First-principles data

| Compound | Space group | Case | Theory | Remark | Result | experimental value |
|---|---|---|---|---|---|---|
| 2H-VSe₂ | - | neutral selenium interstitial, simulation box of 24 atoms | rVV10 | - | mean density of states in a window of roughly ±0.4 eV centred on E_F 0.681 states/eV per atom; spin polarization P close to the Fermi level -1.78 %; net spin magnetization integrated over the cell 0.363 μB; highest spin magnetic moment among all atomic sites 0.184 μB | - |
| NbW₃S₆Te₂ | P3m1, trigonal | - | LDA | - | mean density of states in a window of roughly ±0.4 eV centred on E_F 0.244 states/eV per atom | - |
| famatinite-type Cu₃SbSe₄ | - | tantalum substituting for antimony, site fraction 1/4 | r²SCAN+SOC | - | mean density of states in a window of roughly ±0.4 eV centred on E_F 0.311 states/eV per atom | - |
| La₂Ni₃AgSi₄ | P4̄m2, tetragonal | neutral silver antisite on the lanthanum site, simulation box of 30 atoms | r2SCAN | - | mean density of states in a window of roughly ±0.4 eV centred on E_F 0.480 states/eV per atom | - |
| CaFeNiSi2 | I-4m2 | Zn substituting for Fe, 1 in 5 | PBEsol | - | mean density of states in a window of roughly ±0.4 eV centred on E_F 0.595 states/eV per atom | - |
| Sc4Ag2ZnAl | R-3m | neutral Ag vacancy, 32-atom cell | r²SCAN+SOC | - | mean density of states in a window of roughly ±0.4 eV centred on E_F 0.801 states/eV per atom | - |
| CrV₂WN₄ | P6̄m2, hexagonal | - | r²SCAN+rVV10 | - | mean density of states in a window of roughly ±0.4 eV centred on E_F 0.509 states/eV per atom | - |
| ScZnGaAl | Pmmm, orthorhombic | neutral carbon interstitial, simulation box of 32 atoms | r²SCAN+SOC | - | mean density of states in a window of roughly ±0.4 eV centred on E_F 0.290 states/eV per atom | - |
| NbPd5Si | Cmmm | - | PBEsol | - | mean density of states in a window of roughly ±0.4 eV centred on E_F 0.780 states/eV per atom | - |
| CoNi4Si10 | I4/m | - | PBEsol | - | mean density of states in a window of roughly ±0.4 eV centred on E_F 0.233 states/eV per atom | - |
| Ca₂Ni₄AlSi₃ | C222, orthorhombic | - | LDA | - | mean density of states in a window of roughly ±0.4 eV centred on E_F 0.624 states/eV per atom | - |
| Cu₂In | Cmcm, orthorhombic | neutral oxygen interstitial, simulation box of 36 atoms | HSE06 | - | mean density of states in a window of roughly ±0.4 eV centred on E_F 0.224 states/eV per atom | - |
| SrSc2In3 | P4/mmm | neutral Sc vacancy, 24-atom cell | HISS | - | mean density of states in a window of roughly ±0.4 eV centred on E_F 0.452 states/eV per atom | - |
| Cs₂VBr₆ | Fm3̄m, cubic | tellurium substituting for bromine, site fraction 1/24 | PBEsol | - | mean density of states in a window of roughly ±0.4 eV centred on E_F 0.467 states/eV per atom; spin polarization P close to the Fermi level 73.15 %; net spin magnetization integrated over the cell 3.001 μB; highest spin magnetic moment among all atomic sites 1.066 μB | - |
| VNi5As | P4/mmm | - | HSE12 | - | mean density of states in a window of roughly ±0.4 eV centred on E_F 0.216 states/eV per atom; spin polarization P close to the Fermi level 38.16 %; highest spin magnetic moment among all atomic sites 1.661 μB | - |
| Rh3PtGa2 | P2/m | - | PBEsol | - | mean density of states in a window of roughly ±0.4 eV centred on E_F 0.695 states/eV per atom | - |
| FeB | Cmcm, orthorhombic | - | r2SCAN | - | mean density of states in a window of roughly ±0.4 eV centred on E_F 0.477 states/eV per atom; spin polarization P close to the Fermi level -48.67 %; highest spin magnetic moment among all atomic sites 2.050 μB | FeB (Pnma): ordered moment 1.1 μB (for Fe, 4 K, magnetisation) |
| Li₄Ba₃Bi₄ | C2/m, monoclinic | antimony substituting for bismuth (6-fold site), site fraction 1/12 | r2SCAN | - | mean density of states in a window of roughly ±0.4 eV centred on E_F 0.162 states/eV per atom | - |
| ZrTiGe₄ | F222, orthorhombic | - | PBEsol | - | mean density of states in a window of roughly ±0.4 eV centred on E_F 0.364 states/eV per atom | - |
| WRhPtNi | I-4m2 | Cu substituting for Pt, 1 in 8 | PBEsol | - | mean density of states in a window of roughly ±0.4 eV centred on E_F 0.715 states/eV per atom | - |
| Sr₈Rh₅ | Pm3̄m, cubic | neutral vacancy on the rhodium sublattice (site 3 of 3), simulation box of 26 atoms | mBEEF | - | mean density of states in a window of roughly ±0.4 eV centred on E_F 0.626 states/eV per atom | - |
| Ta₉VGe₆ | Amm2, orthorhombic | neutral tantalum antisite on the germanium site (site 1 of 4), simulation box of 32 atoms | PBEsol | - | mean density of states in a window of roughly ±0.4 eV centred on E_F 0.634 states/eV per atom | - |
| NbIr7 | Fm-3m | Ni substituting for Ir (next to 12 Ir), 1 in 28 | PBEsol | - | mean density of states in a window of roughly ±0.4 eV centred on E_F 0.759 states/eV per atom | - |
| CaIn₂SnBi₂ | Pmc2₁, orthorhombic | - | optB88-vdW | - | mean density of states in a window of roughly ±0.4 eV centred on E_F 0.436 states/eV per atom | - |
| La₈As₅P | I4̄, tetragonal | antimony substituting for arsenic (site 2 of 2), 10% Sb doping | HSE06 | - | mean density of states in a window of roughly ±0.4 eV centred on E_F 0.689 states/eV per atom | - |
| Nb₃V₂Tl | Cmmm, orthorhombic | - | PBEsol | - | mean density of states in a window of roughly ±0.4 eV centred on E_F 0.975 states/eV per atom; ω_max(Γ) of the simulation cell 263.3 1/cm; mixing energy relative to V₅Tl and Nb₅Tl in the Cmmm structure 80.67 meV/atom | - |
| Pd₂Cu₇Al₂Sn | Imm2, orthorhombic | - | r2SCAN | - | mean density of states in a window of roughly ±0.4 eV centred on E_F 0.316 states/eV per atom | - |
| TiNi₃Ge₂ | P6₃/mmc, hexagonal | manganese substituting for titanium, site fraction 1/6 | HISS | - | mean density of states in a window of roughly ±0.4 eV centred on E_F 0.265 states/eV per atom; spin polarization P close to the Fermi level 15.11 %; net spin magnetization integrated over the cell 16.84 μB; highest spin magnetic moment among all atomic sites 4.375 μB | - |
| CuSn₂SeS₃ | R3̄m, rhombohedral | - | mBEEF | - | mean density of states in a window of roughly ±0.4 eV centred on E_F 0.373 states/eV per atom | - |
| L12 NbRu₃ | - | - | r²SCAN+SOC | - | mean density of states in a window of roughly ±0.4 eV centred on E_F 1.061 states/eV per atom | - |
| BaGaSbF | P4/nmm, tetragonal | neutral nitrogen interstitial, simulation box of 32 atoms | HSE06 | doubtful | mean density of states in a window of roughly ±0.4 eV centred on E_F 0.141 states/eV per atom | - |
| Zr₂MnZn | P4/mmm, tetragonal | - | r²SCAN+SOC | - | mean density of states in a window of roughly ±0.4 eV centred on E_F 0.817 states/eV per atom | - |